Computed values

We ran DFT-PBE on GaNaK₂P₂ (Ibam) ([010] axis strained by +3%, remaining dimensions unchanged) and found that its E(ε) − E(0) is 2.273 meV per atom and its uniaxial normal stress (compression negative) is 0.988 GPa.
We ran PBE+D3(BJ) on ZrTe₂ (P3̄m1) (+2% isotropic strain within the (0001) plane) (remark: without LO-TO splitting) and found that its maximum zone-center phonon frequency (no LO-TO splitting) is 217 1/cm.
When a nanosheet of P is calculated with DFT (r2SCAN) (remark: without LO-TO splitting), the maximum zone-center phonon frequency (no LO-TO splitting) is 547 1/cm.
When Fe₃Ta (Fm3̄m) is calculated with MACE-MPA-0 (machine-learned potential) (remark: without LO-TO splitting), the maximum zone-center phonon frequency (no LO-TO splitting) is 228 1/cm.
We ran SevenNet-0+D3(BJ) (machine-learned potential) on Sn₂BiLiO₆ (P4/mmm) and found that its second-order elastic constant C44 is 60.76 GPa, its Hill-averaged Poisson ratio is 0.295, its longitudinal wave speed c_L in a polycrystal is 6.138 km s⁻¹, its transverse acoustic velocity v_T in polycrystalline form is 3.308 km s⁻¹ and its Debye temperature from elastic constants is 464.7 K.
When SnHfS₄ (Cmmm) (uniaxial strain ∥ [100]: -0.75%) is calculated with optB88-vdW, the density of electronic states g(E) within roughly 0.2 eV on either side of the Fermi level is 0.076 states/eV per atom.
We ran DFT-PBE on WMoO₅ (Amm2) and found that its density of electronic states g(E) within roughly 0.2 eV on either side of the Fermi level is 0.314 states/eV per atom.
When PbMg₂P₂ (P4̄m2) is calculated with PET-MAD-S 1.6 (machine-learned potential), the formation energy from the elements is -0.35 eV per atom.
We ran SevenNet-l3i5 (machine-learned potential) on fcc Th (fcc (A1) input geometry) and found that its volume per atom is 32.1 Å^3/atom. When it is measured, the volume is 32.86 Å³/atom (diffraction).
When Ta₆CN₂ (P312) is calculated with vdW-DF-cx, the density of electronic states g(E) within roughly 0.2 eV on either side of the Fermi level is 0.292 states/eV per atom.
We ran DFT-PBE on MnP-type NiSi (uniaxial strain ∥ [001]: +1%) and found that its volume per atom is 12.3 Å^3/atom. In experiments on unstrained NiSi (Pnma), the volume is 12.15 Å³/atom (diffraction).
We ran rigid-ion Morse (force field) on Mg₂GeTiO₆ (P4/mmm) and found that its lowest q = 0 optical phonon frequency ν_opt (minus sign if imaginary) is -157.4 1/cm.
When SrMgCuAs2 (P3m1) is calculated with DFT-PBE, the lowest q = 0 optical phonon frequency ν_opt (minus sign if imaginary) is 86.21 1/cm.
When ordered Sb₀.₅As₁.₅In (P6̄m2) is calculated with DFT (LDA), the density of electronic states g(E) within roughly 0.2 eV on either side of the Fermi level is 0.480 states/eV per atom.
We ran revTPSS on ordered TiCoGe₀.₅Si₀.₅ (Pmn2₁) (remark: doubtful: it includes the strain energy of another functional's geometry) and found that its formation energy from the elements is -0.78 eV per atom.
We ran SevenNet-0 (machine-learned potential) on ZnTlY₃P₄ (P4̄3m) and found that its lowest q = 0 optical phonon frequency ν_opt (minus sign if imaginary) is 46.37 1/cm.
We ran revPBE on PbAl2Te4 (I422) (remark: without LO-TO splitting) and found that its maximum zone-center phonon frequency (no LO-TO splitting) is 330 1/cm.
When beta-MoSi₂ (+1.2% isotropic strain within the (0001) plane) is calculated with DFT-PBEsol, the E(ε) − E(0) is 4.894 meV per atom and the average in-plane normal stress (+ tensile, − compressive) is 4.912 GPa.
When Ta₂CN (P4/nmm) (+2% isotropic strain within the (100) plane) is calculated with DFT-PBE, the volume per atom is 11.3 Å^3/atom.
When CrTa₂C₂ (R3̄m) (antiferromagnetic order between adjacent (0001) planes) is calculated with DFT (LDA), the density of electronic states g(E) within roughly 0.4 eV on either side of the Fermi level is 0.588 states/eV per atom and the highest spin moment of any atom is 1.293 μB.
We ran DFT-PBE on MnCuSb (I4̄m2) and found that its length of lattice vector a is 4.321 Å, its cell parameter along the c axis is 6.056 Å, its crystallographic density D_x is 7.058 g/cc and its avg. NN distance r_NN is 2.638 Å.
We ran DFT-PBEsol on Co₃GeSi₄ (R3) and found that its formation energy from the elements is -0.15 eV per atom.
When ZrHf₂Mg (Pmm2) is calculated with SevenNet-0 (machine-learned potential), the G_H is 15.68 GPa and the Young's modulus (Voigt–Reuss–Hill average) is 44.20 GPa.
When CrMo₂NbN₄ (P2/m) is calculated with MACE-MPA-0 (machine-learned potential), the G_H is 156.3 GPa, the Young's modulus (Voigt–Reuss–Hill average) is 406.7 GPa, the Hill-averaged Poisson ratio is 0.301, the longitudinal wave speed c_L in a polycrystal is 8.144 km s⁻¹, the transverse acoustic velocity v_T in polycrystalline form is 4.348 km s⁻¹ and the Debye temperature from elastic constants is 674.3 K.